Calculated properties

## Ga4AlP2As3 in Imm2
DFT-r2SCAN results
volume: 21.8 Å³ per atom

## cobalt metaborate in C2/c, No. 15, magnetic configuration: parallel
DFT (LDA) results
volume: 7.4 Å³ per atom

## Pd2AgCo3Sb6 in R-3, No. 148
LDA (VWN) results
density of states within about 0.4 eV of the Fermi level: 0.654 states/eV per atom

## Pd5Ag4 in C2/m
PET-OMAD-S (machine-learned potential) results
volume: 15.4 Å³ per atom

## PrRhSi in P4/nmm
PBEsol+SOC results
net magnetic moment: 0.75 μB per atom

## ZnHg2Pb2Te5 in I-4m2, No. 119
AM05 results
hole mass (harmonic mean over directions): 0.506 m_e

## Cu4AgNb in F-43m, No. 216
r2SCAN+rVV10 results
density of states within about 0.2 eV of the Fermi level: 0.456 states/eV per atom

## In2ZrTi3C2 in P-3m1, No. 164, lattice parameters set to Hf3ZrIn2C2 values
DFT-PBEsol results
calculated band gap: 0.00 eV

## Au8Ni3 in C2/m, No. 12
DFT (LDA) results
remark: doubtful: the average over energy may be far from the value at the Fermi level itself, and can even change the other way
density of states within about 0.4 eV of the Fermi level: 0.980 states/eV per atom

## beta-krypton difluoride, under an applied pressure of 4 GPa
HSE06+D3 results
calculated band gap: 4.85 eV

## In2Au3Pd3 in Pmmm, No. 47, -1% uniaxial strain parallel to [001]
DFT-PBEsol results
remark: doubtful: the k-mesh, or the interpolation on it, may be too coarse
density of states within about 0.2 eV of the Fermi level: 0.375 states/eV per atom

## Sn3Cu2In2 in I4/mmm, No. 139, lattice parameters set to In2Au2Sn3 values
MS1 results
density of states within about 0.2 eV of the Fermi level: 0.420 states/eV per atom

## HfAg2Rb2S4 in C222, No. 21
DFT-PBEsol results
lowest optical phonon at the zone centre (negative if imaginary): 29.12 cm⁻¹
mean electronic relative permittivity: 4.732
long-wavelength refractive index (mean over directions): 2.175

## CuSrCa2O4 in Cmmm, No. 65
SevenNet-l3i5 (machine-learned potential) results
lowest optical phonon at the zone centre (negative if imaginary): -173.8 cm⁻¹

## tetragonal scheelite bismuth vanadate
DFT-PBEsol results
volume: 12.6 Å³ per atom
measured: BiVO4 (Pbcn): volume 13.51 Å³/atom (diffraction)

## Cu2NiCo2 in C2/m, No. 12, -1% uniaxial strain parallel to [010]
DFT-PBEsol results
net magnetic moment: 0.73 μB per atom

## Ru3Zr3Si2Ge in P-62m, No. 189, ordering with P-62m symmetry, 42% of pairs unlike
DFT-PBEsol results
density of states within about 0.4 eV of the Fermi level: 0.500 states/eV per atom
energy relative to the P-62m order with 50% unlike pairs: -50.81 meV/atom

## Ti3Si3CN5 in P3m1
DFT-r2SCAN results
density of states within about 0.4 eV of the Fermi level: 0.263 states/eV per atom

## gamma-manganese sulfide in P63mc, No. 186, ++−− spin pattern
DFT-r2SCAN results
largest spin moment on one atom: 4.268 μB
energy relative to the parallel start: -64.38 meV per Mn atom
measured: MnS (wurtzite, P63mc): ordered moment 5 μB (for Mn)

## AlCr6P in Pm-3, No. 200
r2SCAN+rVV10 results
density of states within about 0.2 eV of the Fermi level: 0.614 states/eV per atom

## Co6IrCu2Ru6 in Cm, No. 8, -0.8% uniaxial strain parallel to [001]
DFT-HSE06 results
remark: not the ground state
net magnetic moment: 1.43 μB per atom

## Al5Ru2Ta in I4/mmm, No. 139
MACE-MPA-0 (machine-learned potential) results
bulk modulus: 154 GPa

## Ni9Pt2Co in P-3m1, No. 164
DFT-r2SCAN results
volume: 11.6 Å³ per atom

## Ga2BeTe4 in I-4, No. 82, (001)-plane biaxial strain: +2%, cell clamped out of plane
GLLB-SC results
calculated smallest direct gap: 1.841 eV

## TiNb2N3 in Immm, No. 71, +1.5% (100) biaxial strain
r2SCAN+D3(BJ) results
volume: 10.4 Å³ per atom

## V3Se4 in P-1, No. 2, +1.5% uniaxial strain parallel to [001]
DFT-PBEsol results
density of states within about 0.4 eV of the Fermi level: 0.654 states/eV per atom
largest spin moment on one atom: 1.559 μB
energy relative to the unstrained cell: 1.840 meV/atom
uniaxial stress, positive in tension: 2.150 GPa

## GaBiO2 in C2/m
DFT-r2SCAN results
volume: 14.5 Å³ per atom

## NiCo3 in I4/mmm, No. 139, +2% uniaxial strain parallel to [110]
DFT-r2SCAN results
lattice constant a: 3.549 Å
lattice constant c: 13.67 Å
density: 9.087 g/cm³
mean distance to the nearest neighbour: 2.461 Å
shortest distance from Ni to its first shell of neighbours: 2.458 Å
longest distance from Ni to its first shell of neighbours: 2.529 Å

## PbPd7As2 in I4/mmm, No. 139
PET-OMat-S (machine-learned potential) results
lowest optical phonon at the zone centre (negative if imaginary): 56.32 cm⁻¹

## NbOBrI2 in C2/m, No. 12
rev-vdW-DF2 results
formation energy: -1.49 eV per atom

## Al2LuYO6 in P-3m1, No. 164
HLE16 results
mean electronic relative permittivity: 3.258
long-wavelength refractive index (mean over directions): 1.805
birefringence (extraordinary less ordinary index): -0.039

## CsCl-type FeCo
mBEEF results
net magnetic moment: 2.40 μB per atom
measured: saturation moment per atom 2.42 μB (ordered alloy)